Formula	Space group	Case	Theory	Remark	Result	measured
C2 Nb1 Si1	P3m1, trigonal	-	PET-OMat-S (machine-learned potential)	-	lowest zone-centre optic mode frequency (negative when imaginary) 64.40 cm-1	-
Ni1 W1	P4/mmm, tetragonal	(110)-oriented surface, film 3.7 angstroms in thickness	AM05	-	electronic DOS in a window of about ±0.2 eV centered on the Fermi energy 1.299 states/eV per atom	-
ordered In0.25Ga0.75Se	P3m1, trigonal	Sn_In, on 1 of 4 sublattice sites	LDA	doubtful: it includes the strain energy of another functional's geometry	substitution energy 1.16 eV	-
Ge5Si3	P3m1	As substituting for Ge (site 4 of 5), 1 in 45	r2SCAN	doubtful	substitution energy 0.52 eV	-
norsethite BaMgC2O6	R-3m, rhombohedral	-	r2SCAN	-	formation energy -2.36 eV atom⁻¹	formation enthalpy = -2351 kJ/mol (powder, 298.15 K, temperature dependence of the solubility product)
double perovskite barium magnesium rhenium oxide	-	neutral V_O, 30 atoms/cell	PBE	-	M_tot per cell 4.988 μ_B; highest spin moment of any atom 1.517 μ_B	-
Br4 Cl4 Hf1 Zr1	P2, monoclinic	-	HSE06@PBE	-	computed bandgap 4.36 eV	-
TiNbCN	R3m	(11-20) surface, 6.1 Å film	r2SCAN	-	surface energy γ 3.07 J m⁻²	-